Ba3PdSb2 in Pnma
functional: r2SCAN meta-GGA
theoretical band gap: 0.45 eV

PrCoGe2 in Cmcm
functional: r²SCAN+rVV10
remark: 4f moments left out
largest atomic moment: 0.66 μB
magnetisation: 0.00 T
size of the spin polarisation at Fermi level: 0.00 %
lead of parallel spins over the best other order: -5 meV per magnetic atom

In3OY6 in Cmc2_1
functional: r2SCAN meta-GGA
density: 5.43 g/cm³
energy above competing phases: 105 meV/atom
cohesive energy: 4.46 eV/atom
states at Fermi level: 0.51 per eV per atom

AlPSeZn in R3m
functional: r2SCAN meta-GGA
bulk modulus: 77 GPa

A15 V3Si in Pm-3n, (111) surface
functional: r2SCAN meta-GGA
work function: 3.94 eV
expt.: V3Si (A15 (beta-tungsten structure), Pm-3n): work function 4.4 eV ((001) face, previous measurement quoted)

AlF6Gd in Fm-3m
functional: r2SCAN meta-GGA
remark: the magnetic order is undecided
net magnetic moment: 0.88 μB/atom

Al3Cu7Y2 in P2/m
functional: r2SCAN meta-GGA
volume: 15.4 Å³/atom

CrO4Pr in I4_1/amd
functional: r2SCAN meta-GGA
remark: 4f moments left out
net magnetic moment: 0.00 μB/atom